According to r2SCAN+D3(BJ), triclinic C2H6N10O2 (P-1, triclinic) (ε_biax = -2% in the (001) plane) (remark: doubtful) has an electron effective mass m* of 4.02 mₑ.
At the GGA-PBEsol level, cubic Ta2Co6B (Fm-3m, cubic) (moments aligned ferromagnetically) shows a net spin moment of 0.1 μB/atom.
At the GGA-PBEsol level, tetragonal Hf4MnCu (P4/mmm, tetragonal) shows a ρ of 13.02 g/cc, a nearest-neighbor distance averaged over all atoms of 2.758 Å, an a-axis length of 3.155 Å, a unit-cell edge length c of 10.67 Å and an average first-shell bond length around the Hf site of 3.032 Å.
According to PBEsol+DMFT, Co2Se3 (P21/m) (+1% uniaxial strain along [001]) has a calculated E_gap of 0.0 eV.
At the HSE12s level, MgCd3O4 (Pmmm) shows a calculated minimum direct band gap of 1.705 eV.
At the mBEEF level, trigonal Zr6CO2 (P-31m, trigonal) shows a density of states within about 0.2 eV of the Fermi energy of 0.800 states/eV per atom.
According to MACE-MPA-0 (machine-learned potential), rhombohedral Y8GaSb3Te4 (R-3m, rhombohedral) has a cell volume per atom of 30 A^3/atom.
In experiments on unstrained Ba3SnO (Pm-3m), the volume is 32.34 Å³/atom (diffraction). According to PBE0-1/3, cubic antiperovskite Ba3SnO (ε_biax = +1.2% in the (110) plane) has a cell volume per atom of 33 A^3/atom.